{"compound": "UAu2Sn", "space_group": "R-3m", "system": "+0.75% uniaxial strain along [1-100]", "method": "DFT-PBEsol", "lattice constant c [Å]": 11.99, "density [g/cm³]": 14.88, "mean distance to the nearest neighbour [Å]": 2.988, "shortest distance from Au to its first shell of neighbours [Å]": 2.983, "longest distance from Au to its first shell of neighbours [Å]": 3.027, "mean transverse strain [%]": -0.312}
{"compound": "P2YbZn2", "space_group": "P-3m1", "method": "DFT-PBEsol", "remark": "doubtful", "lattice constant c [Å]": 6.498, "experiment": "a = 4.035, c = 6.744 Å (diffraction)"}